Compound & Space group & System & lab value & Method & Remark & Result \\
\hline
MoFe2Pt3 & P4/mmm & - & - & PBEsol+DMFT & - & largest paramagnetic-state d-shell local moment at long times 2.558 Bohr magnetons; largest equal-time local magnetic moment of any d shell 2.790 Bohr magnetons \\
NbSn$_2$HfS$_8$ & C2/m & - & - & rMS-RPBEl & - & computed band gap 0.00 eV \\
Ni$_2$NbMg & Fm$\bar{3}$m & - & - & PBEsol & - & N(E) within ~0.2 eV of E$_F$ 0.970 states/eV per atom; avg. Fermi velocity v$_F$ 2.799 10⁵ m/s; Voigt–Reuss–Hill shear modulus 59.61 GPa; Hill Young's modulus E$_H$ 159.2 GPa; C$_{11}$ 215.2 GPa; C$_{12}$ 133.4 GPa \\
Ni$_3$PtFe$_3$Mn & Imm2 & - & - & r2SCAN & - & N(E) within ~0.2 eV of E$_F$ 0.606 states/eV per atom; spin polarisation of the electronic states near the Fermi level -55.22 %; largest local spin magnetic moment μ$_{spin}$ 3.693 Bohr magnetons \\
Co$_2$Ta & Fd$\bar{3}$m & ferromagnetic (001) planes stacked antiferromagnetically & - & r2SCAN & - & magnetic moment 0.00 Bohr magnetons per atom \\
Ni$_2$Ru$_4$Lu$_5$La & I4/mmm & - & - & HSE06 & - & lowest optical-branch frequency at the BZ center (negative for an imaginary mode) 50.19 cm-1 \\
W$_3$NbS$_4$Se$_4$ & Imm2 & uniaxial strain ε = +3% along [001] & - & r2SCAN+D3(BJ) & - & N(E) within ~0.4 eV of E$_F$ 0.291 states/eV per atom; total energy per atom referenced to zero strain 10.63 meV atom⁻¹; σ$_{uniaxial}$ (tensile > 0) 5.539 GPa \\
B$_6$As$_5$Sb & Cm & +1% (001) biaxial strain & - & SCAN+rVV10 & - & average electron effective mass 0.29 m_e \\
CrCs$_4$Se$_4$ & I$\bar{4}$2m & - & - & PBEsol & doubtful & average electron effective mass 2.00 m_e \\
NbTiMoS6 & P3m1 & -1% biaxial strain in the (0001) plane & - & r2SCAN+D3(BJ) & - & (0001) out-of-plane strain 0.373 % \\
BaZrO3 & R-3 & - & BaZrO3 (cubic perovskite, Pm-3m): band gap 5.3 eV & DD-RSH-CAM & - & computed band gap 7.05 eV \\
KVN2 & Fd-3m & - & - & PBEsol & - & V/N 17.2 Å³ per atom \\
GaInCu$_2$Te$_4$ & I$\bar{4}$2m & - & - & PBEsol & - & V/N 28.1 Å³ per atom \\
NbTlO$_4$ & P2/c & fixed InNbO$_4$ cell & - & PBEsol & doubtful & directional harmonic mean hole mass ⟨1/m$_h$*⟩⁻¹ 1.210 m_e \\
Sn$_2$AuPd$_9$ & P4/mmm & - & - & PBEsol & - & V/N 15.5 Å³ per atom \\
ordered In$_{0.75}$Ga$_{0.25}$Sb & I2$_1$2$_1$2$_1$ & - & - & r2SCAN & - & V/N 33.5 Å³ per atom \\
La4Al3InO12 & P-1 & - & - & MACE-MPA-0 (machine-learned potential) & - & ΔH$_f$ -3.23 eV atom⁻¹ \\
Cu$_2$LuMg & Fm$\bar{3}$m & - & - & r2SCAN & without LO-TO splitting & highest phonon wavenumber at q = 0 (without LO–TO splitting) 245 cm-1 \\
C$_6$H$_{12}$ & P2$_1$/c & under 2 GPa pressure & C6H12 (P21/c) at ambient pressure: volume 8.02 Å³/atom (110 K, diffraction) & PET-OMat-S+D3(BJ) (machine-learned potential) & - & V/N 6.6 Å³ per atom \\
PbS & Amm2 & +1.5% biaxial strain in the (001) plane & unstrained PbS (rocksalt, Fm-3m): smallest direct gap 0.41 eV (300 K, direct) & r2SCAN & - & computed direct gap E$_g$,dir 0.625 eV \\
MgPbSrH$_6$ & P3m1 & - & - & PET-MAD-S 1.6 (machine-learned potential) & without LO-TO splitting & highest phonon wavenumber at q = 0 (without LO–TO splitting) 1355 cm-1 \\
NiGdSi & I4$_1$md & - & - & r2SCAN & - & N(E) within ~0.2 eV of E$_F$ 0.672 states/eV per atom; spin polarisation of the electronic states near the Fermi level 9.87 %; largest local spin magnetic moment μ$_{spin}$ 6.843 Bohr magnetons \\
ZrSiS$_4$ & I4$_1$/amd & - & - & SevenNet-0 (machine-learned potential) & - & bulk modulus K 73 GPa \\
Ba2Ag2SnSe4S & Cm & - & - & PBEsol & - & N(E) within ~0.2 eV of E$_F$ 0.171 states/eV per atom \\